Calculated properties

MoSe2 (space group No. 187), at 1.5 GPa / GFN1-xTB (tight binding) (remark: doubtful: it relaxed to a cell whose proportions differ from the given one's by over 8%) / mean electron mass: 1.15 m_e; vs measured: MoSe2 (1H monolayer, P63/mmc): electron mass 0.8 m_e (monolayer, temperature dependence of Shubnikov-de Haas oscillation amplitude)
TlRbLi2Te2 (space group P4mm) / r2SCAN / volume: 31.2 Å³/atom
Ru2MoAl7Co (space group No. 8) / r2SCAN / density of states within about 0.4 eV of the Fermi level: 0.316 states/eV per atom / spin polarisation near the Fermi level: -22.65 % / shear modulus (Hill average): 85.48 GPa / Young's modulus (Hill average): 217.7 GPa / largest spin moment on one atom: 1.611 μB / Poisson's ratio (Hill average): 0.273
PdGeS2Se (space group No. 12), +0.75% biaxial strain in the (010) plane / LDA / theoretical band gap: 0.92 eV
Sr2RuPd3Ga4 (space group P-4m2) / PET-OMat-S (machine-learned potential) / shear modulus (Hill average): 26.56 GPa / Young's modulus (Hill average): 71.65 GPa / elastic constant C11: 119.3 GPa / elastic constant C12: 54.10 GPa / elastic constant C13: 66.97 GPa / elastic constant C33: 96.41 GPa
Pb2SnSSe2 (space group No. 164) / PBEsol / volume: 26.8 Å³/atom
HfNb6C2N5 (space group No. 44) / r2SCAN / energy of formation: -1.11 eV/atom
C6H6N2OS2 (space group P21), at 2 GPa / r2SCAN+D3(BJ) (remark: without LO-TO splitting) / top optical phonon: 3527 cm-1
Pb4AtI7 (space group No. 8) / SCAN+rVV10 (remark: doubtful: it includes the strain energy of another functional's geometry) / energy of formation: -0.88 eV/atom
PtZn (space group No. 59) / PET-OMAD-S (machine-learned potential) / volume: 14.3 Å³/atom; vs measured: PtZn (P4/mmm): volume 14.40 Å³/atom (diffraction)
MoWSi4 (space group P4/nmm), -1% biaxial strain in the (001) plane / TM / volume: 13.1 Å³/atom
Ca2SnGeO6 (space group I4/m) / MACE-MPA-0 (machine-learned potential) (remark: without LO-TO splitting) / top optical phonon: 741 cm-1
Rb2CdSnTe4 (space group No. 121) / PBEsol (remark: doubtful) / static permittivity: 11.4
VTe3 (space group No. 63), at 0.5 GPa / rev-vdW-DF2 / density of states within about 0.2 eV of the Fermi level: 0.529 states/eV per atom
L21 NbCo2Al, at 4 GPa / PBEsol+DMFT / largest lasting moment of a d shell in the paramagnet: 0.524 μB / largest instantaneous moment of a d shell: 1.705 μB / mass enhancement of the quasiparticles: 1.949
Sr3ZrTi2O9 (space group No. 164), on the lattice of Ba3ZrTi2O9 / HSE06 / mean electron mass: 0.63 m_e
SrPdAgAsSb (space group P4/nmm) / r2SCAN / volume: 23.1 Å³/atom
Li2TlGaSe4 (space group No. 121), +4.5% shear strain between [001] and [110] / r2SCAN / hole mass (harmonic mean over directions): 0.398 m_e / energy relative to the unstrained cell: 2.922 meV/atom / shear stress: 0.879 GPa
TiMo2 (space group No. 227), on the lattice of ZrMo2 / PBEsol / theoretical band gap: 0.00 eV
WAu4 (space group No. 87) / r2SCAN+rVV10 / energy of formation: 0.44 eV/atom
Cs6H4ClF (space group No. 12) / PBEsol / bulk modulus: 12 GPa
RbSr2BiO5 (space group No. 71) / PBEsol (remark: doubtful) / hole mass (harmonic mean over directions): 2.458 m_e
Sr2NiSi3 (space group P-62m) / PET-OMat-S (machine-learned potential) / volume: 22.2 Å³/atom
stibnite Sb2S3 (space group No. 62), -0.75% uniaxial strain along [001] / r2SCAN+D3(BJ) / volume: 24.4 Å³/atom; vs measured: unstrained Sb2S3 (Pnma): volume 24.25 Å³/atom (173 K, diffraction)